Cs2NaVO4 (P21/m): theory against experiment

Volume: experiment: 20.14 Å³/atom (diffraction) | calculated: r²SCAN+rVV10 18.87 Å³/atom; PBEsol 19.03 Å³/atom; PBE+U 20.49 Å³/atom; r2SCAN 19.38 Å³/atom; PBE 20.31 Å³/atom; PET-OMAD-S (machine-learned potential) 19.02 Å³/atom; the RPA on the volume (on PBEsol's orbitals) 19.33 Å³/atom; HSE06 19.72 Å³/atom